Calculated properties

r²SCAN predicts that NiRu5Al6 intermetallic (Immm) has a formation energy of -0.74 eV atom⁻¹.

r2SCAN+rVV10 predicts that PbIBr (Pnma) has a formation energy of -0.90 eV atom⁻¹.

r2SCAN+rVV10 predicts that Na6MnTe4 (sodium manganese telluride) (P63mc) has a formation energy of -1.02 eV atom⁻¹.

r²SCAN gives La6CoSn2 intermetallic (Fm-3m) a formation energy of -0.52 eV atom⁻¹.

r2SCAN+U predicts that ilmenite-type lithium metatantalate (R-3) has a formation energy of -2.98 eV atom⁻¹. In the lab, LiTaO3 (rhombohedral, R3c) shows a formation enthalpy of -2.935 eV/atom (powder, 298 K, oxide melt solution calorimetry with thermochemical cycle).

HSE06+D3 gives MnW7S16 (manganese tungsten sulfide) (P-6m2) a formation energy of -0.79 eV atom⁻¹.

r²SCAN gives V5Ge4 (P212121) a formation energy of -0.30 eV atom⁻¹.

r²SCAN predicts that TaRh5Ga4 intermetallic (P4/mmm) has a formation energy of -0.71 eV atom⁻¹.

r2SCAN+rVV10 gives Tl2SnSe5 (thallium tin selenide) (I4/mcm) a formation energy of -0.34 eV atom⁻¹.

r²SCAN gives Sr3PbCl8 (strontium lead chloride) (I4/mmm) a formation energy of -2.48 eV atom⁻¹.

r²SCAN predicts that Ag18PdN6Se5O18 (P1) has a formation energy of -0.02 eV atom⁻¹.

r²SCAN predicts that Ti2CuSi4 (titanium copper silicide) (Cmcm) has a formation energy of -0.49 eV atom⁻¹.

r2SCAN+rVV10 gives Pr3Si6N11 (P4bm) a formation energy of -1.55 eV atom⁻¹.

r2SCAN+U predicts that ScCr(BO3)2 (R-3) has a formation energy of -2.95 eV atom⁻¹.

r2SCAN+rVV10 predicts that Y2MoTe3O12 (Pnma) has a formation energy of -2.25 eV atom⁻¹.

r2SCAN+rVV10 gives ammonium hexachloroplatinate(IV) (Fm-3m) a formation energy of -0.75 eV atom⁻¹. When it is measured, the formation enthalpy is -984 kJ/mol (cubic).